orthorhombic La₃Ni₄Si₄ [Immm] by r²SCAN -> energy liberated on incorporation of N₂ 5.01 eV per molecule, first-step gravimetric N₂ capacity 3.7 %
triclinic Ba₃Sb₂O₆ [P-1] by G0W0 with spin-orbit coupling -> computed energy gap 4.7 eV
La2Co17 [R-3m] by r²SCAN -> formation energy from the elements 0.0 eV per atom
calcite-type GaBO3 [R-3c] by AFQMC on the volume (with the RPA's size correction and r2SCAN's curve) -> bulk modulus from auxiliary-field quantum Monte Carlo 217.1 GPa, V_AFQMC 8.58 Å³ per atom [measured: volume = 8.53 Å³/atom (100 K, diffraction)]
monoclinic Co₂Al₉(111) surface [P2₁/c], treated as non-magnetic by r²SCAN -> work function 4.1 eV
tetragonal TiNbIr₂ [P4/mmm] by PBEsol+DMFT at 600 K with a fixed double counting -> magnetic-ion contribution to the states at the poorer edge of the DMFT gap (0 if there is no gap or a wide band sets it) 0.00 %
CuInSiS4 [I-4] by HSE06 -> computed energy gap 2.7 eV
calcium ferrite-type CaAl2O4 [Pnma], (100) surface by r2SCAN+rVV10 -> surface energy γ 1.7 J/m^2
tetragonal CoGa₃ [P4₂/mnm], temperature: 300, doping: 20 by a constant relaxation time in r2SCAN with spin-orbit coupling -> CRTA Seebeck coefficient α at an n-type carrier density of 10²⁰ cm⁻³ and 300 K -5 μV/K, p-type Seebeck coefficient S (CRTA, p = 10²⁰ cm⁻³, T = 300 K) -6 μV/K
rhombohedral Fe₅Ni₂(01-18) surface [R-3m] by r²SCAN -> work function 4.1 eV
Sc2Co21B6 [Fm-3m] by r²SCAN -> net magnetic moment μ 1.0 Bohr magnetons per atom
monoclinic LiAu₃In [Cm] by r²SCAN -> bulk modulus K 102 GPa
Cd5Te4S [R3m], (11-26) surface by r2SCAN+rVV10 -> surface energy γ 0.5 J/m^2
monoclinic Ba₂Ag₂HfSe₅ [C2/m] by r2SCAN+rVV10 -> atomic volume 26 Å³ per atom
orthorhombic AgGa₃As₂Se₂ [Fmm2] by r²SCAN -> atomic volume 24 Å³ per atom
Hf2Co [Fd-3m] by LDA -> net magnetic moment μ 0.0 Bohr magnetons per atom
defect chalcopyrite ZnIn₂Te₄ by HSE06+D3 -> formation energy from the elements -0.4 eV per atom
YPtGa [Pnma] by r²SCAN -> atomic volume 19 Å³ per atom
tetragonal YNi₄As₂ [P4₂/mnm] by r²SCAN -> theoretical density 8.10 g/cc, formation energy ΔE_cp relative to the most competing phases 9 meV atom⁻¹, atomization energy per atom 4.71 eV per atom, density of states at the Fermi energy 0.73 per eV per atom
monoclinic In₂Ge₂O₇ by QSGW with the vertex -> fundamental gap from vertex-corrected quasiparticle self-consistent GW 5.49 eV, minimum direct band gap from QSGW with vertex corrections 5.49 eV [measured: band gap = 4.43 eV]
rhombohedral ordered Hg₀.₅Cd₀.₅Se₀.₅S₀.₅(11-20) surface [R3m] by r2SCAN+rVV10 -> surface energy γ 0.4 J/m^2
Mn2Fe7 [P-3m1], (01-11) surface by r²SCAN -> work function 3.8 eV
hexagonal Zr₄AlC₃ [P6₃/mmc] by r²SCAN -> formation energy from the elements -0.9 eV per atom
HfTiRu2 [P4/mmm], (114) surface by r²SCAN -> work function 3.6 eV